Computed values

compound; symmetry; system; theory; remark; result; experiment
MnCN2; R-3m; -; DD-RSH-CAM; -; "computed largest gap near EF 4.354 eV; computed HOMO-LUMO gap 4.354 eV; highest spin magnetic moment among all atomic sites 4.626 Bohr magnetons"; band gap = 3.4 eV (powder, 295 K, N K-edge X-ray emission and absorption)
(100) Mg2CdZn2S5 surface; No. 119; 5.9 Å thick; AM05; -; IP 5.63 eV; -
Zr3Mn2Au; P4/mmm; neutral Zr vacancy (14-fold site), 24-atom cell; HISS; -; "density of states within about 0.4 eV of the Fermi energy 0.636 states/eV per atom; spin polarization near the Fermi level -29.85 %; net spin magnetisation per cell 23.29 Bohr magnetons; highest spin magnetic moment among all atomic sites 4.087 Bohr magnetons"; -
TiPt5P; P4/mmm; Cl substituting for P, 1 in 4; SG4; -; substitution energy 4.19 eV; -
CrGe; P6/mmm; (10-10) surface, 10.0 Å film; HISS; doubtful; work function Φ 4.28 eV; -
(11-20) KAcSeTe surface; No. 160; 9.3 Å thick; r2SCAN meta-GGA; -; electron affinity (EA) 2.06 eV; -
La2SiBr2; No. 12; -; MACE-MPA-0+D3(BJ) (machine-learned potential); -; average volume per atom 33.7 Å³/atom; -
Co4Cu; -; slab model of the (110) surface, thickness ≈ 12 Å, indexed as {210} in the underlying cubic cell, Pt substituted for the outermost Co; HSE06 hybrid DFT; doubtful; work function Φ 4.51 eV; -